We ran r2SCAN0 on Nb3Se5Cl7 [P21/m, monoclinic] and found that its mean atomic volume is 27.0 Å³/atom. Experiment gives it a volume of 24.81 Å³/atom (diffraction).

When chalcopyrite cadmium silicon arsenide is calculated with r2SCAN+D3, the electronic dielectric constant is 11.2. Experiment gives it an electronic permittivity of 11.6 (in the basal plane).

We ran G₀W₀@PBE on BGSe (BaGa4Se7) [Pc, monoclinic] (using the r2SCAN-rVV10 relaxed structure) and found that its calculated lowest direct bandgap is 2.80 eV. When it is measured, the band gap is 2.73 eV.

We ran PBE0 on neodymium scandate (NdScO3) [Pnma, orthorhombic] and found that its compression modulus is 174 GPa.

We ran BLYP on tetragonal BaC2 [I4/mmm] and found that its calculated band-gap energy is 1.89 eV.

We ran vdW-DF2 on SrMg3SiN4 [I41/a, tetragonal] and found that its lattice parameter a is 11.757 Å and its unit-cell parameter c is 13.694 Å. Experiment gives SrMg3SiN4 (I41/a) a = 11.495, c = 13.512 Å (293 K, diffraction).

When wulfenite (lead(II) molybdate) [I41/a, tetragonal] is calculated with HSE06, corrected for spin-orbit coupling, the calculated lowest direct bandgap is 3.95 eV.

When tistarite (titanium sesquioxide) is calculated with vdW-DF-cx, the v_L is 8.64 km s⁻¹, the transverse elastic wave velocity is 4.37 km s⁻¹ and the Debye temperature is 671 K. As measured, it has a longitudinal speed of sound of 8.523 km/s (α-Al2O3 type, 300 K, Hill average of single-crystal constants, ultrasonic pulse), a transverse speed of sound of 4.529 km/s (α-Al2O3 type, 300 K, Hill average of single-crystal constants, ultrasonic pulse) and a Debye temperature of 691.7 K (α-Al2O3 type (trigonal), single crystal, 296 K, from elastic constants, from Hill average moduli, ultrasonic pulse).

When lithium metagermanate (Li2GeO3) [Cmc21, orthorhombic] is calculated with DFT (PBE) (remark: the highest polar mode's), the Γ-point TO mode frequency is 765 1/cm.

When LuAu2 [I4/mmm, tetragonal] is calculated with MS2, the mean atomic volume is 19.3 Å³/atom.

When C15 ZrFe2 is calculated with r2SCAN meta-GGA, the compression modulus is 133 GPa. As measured, it has a bulk modulus of 148.2 GPa (C15 Laves, polycrystal, corrected for porosity, ultrasonic pulse-echo).

We ran vdW-DF3-opt2 on rubidium iron molybdate (RbFeMo2O8) [P-3m1, trigonal] (remark: without LO-TO splitting) and found that its highest Γ-point phonon frequency is 933 1/cm.

We ran r2SCAN0 on Sc5Pb3 [P63/mcm, hexagonal] and found that its total magnetic moment per atom is 0.00 μ_B/atom.

We ran BEEF-vdW on Pd2Si [P-62m] and found that its lattice parameter a is 6.553 Å and its unit-cell parameter c is 3.542 Å. In the lab, it shows a = 6.528, c = 3.437 Å (Fe2P type).

When SnP2S6 [R3] is calculated with BLYP (remark: it relaxed far from the starting structure), the ΔE_f is -0.23 eV/atom.

When Mn3Sn [P63/mmc, hexagonal] is calculated with SCAN, Reuss's bound, as under hydrostatic pressure, the compression modulus is 41 GPa. When Mn3Sn (P63/mmc) is measured, the bulk modulus is 64.5 GPa (hexagonal kagome, antiferromagnetic, single crystal, 300 K, resonant ultrasound spectroscopy).